PET-OMat-S (machine-learned potential) run on zincblende boron nitride, +3% (110) biaxial strain finished: isotropic average of the lattice thermal conductivity tensor at 300 K = 521.4 W/m-K, isotropic average of the lattice thermal conductivity tensor at 300 K in the absence of isotopic disorder = 1047 W/m-K; vs experiment: unstrained BN (cubic, F-43m): thermal conductivity 6 W/(cm K) (polycrystal)
CHGNet 0.3.0 (machine-learned potential) run on 3C-SiC in F-43m, +4.5% uniaxial strain along [111] finished: E_strained − E_unstrained = 15.07 meV per atom, uniaxial stress σ (positive in tension) = 10.57 GPa
DFT-PBEsol run on zirconium vanadium nitride (ZrVN) in P4/nmm, no. 129, at the lattice parameters of TaVN finished: DOS within ~0.2 eV of E_F = 0.434 states/eV per atom, orientationally averaged unscreened plasma frequency = 5.274 eV, ab-plane unscreened plasma frequency = 5.454 eV, ħω_p,c = 4.893 eV, direction-averaged ρλ = 10.54 10⁻¹⁶ Ω m², product of resistivity and electron mean free path in the ab plane = 10.32 10⁻¹⁶ Ω m²
MACE-MPA-0 (machine-learned potential) run on shandite-type Ni3In2S2 finished: ΔH_f = -0.42 eV atom⁻¹
DFT-PBEsol run on rock-salt YSe in Fm-3m (remark: without LO-TO splitting) finished: top zone-centre optical mode = 213 cm-1
DFT-r2SCAN run on fcc silver, +4.5% shear, axes [110] and [001] finished: electron-phonon resistivity at 300 K = 1.8 μΩ-cm; vs experiment: unstrained Ag (cubic, Fm-3m): resistivity 1.59 μΩ cm (293 K)
PET-OMAD-S (machine-learned potential) run on NaHF2 (sodium bifluoride) in R-3m, no. 166 finished: bulk modulus B_0 = 31 GPa
DFT (LDA) run on body-centered cubic vanadium, P = 8 GPa finished: cell volume per atom = 12.2 Å3/atom; vs experiment: V (Im-3m) at ambient pressure: volume 13.78 Å³/atom (diffraction)